DFT results

formula & space group & method & calculated direct band gap [eV] & experiment \\
\hline
Ga2TeSe & R3m & HSEsol & 1.088 & GaTe0.5Se0.5 (alloy, monoclinic, C2/m): band gap 1.8 eV (nanostructure, photoluminescence) \\